| formula | symmetry | system | theory | result | expt. |
|---|---|---|---|---|---|
| Ag2BaGeSSe3 | Cm, no. 8 | - | LDA | density of states within about 0.2 eV of the Fermi level 0.015 states/eV per atom | - |
| Mn3Si | Pm-3n, no. 223 | under an applied pressure of 6 GPa | PBEsol | density of states within about 0.2 eV of the Fermi level 1.386 states/eV per atom; spin polarisation near the Fermi level 32.48 %; largest spin moment on one atom 0.489 μB | Mn3Si (Fm-3m) at ambient pressure: ordered moment = 1.72 μB (single crystal, for Mn, single-crystal neutron diffraction) |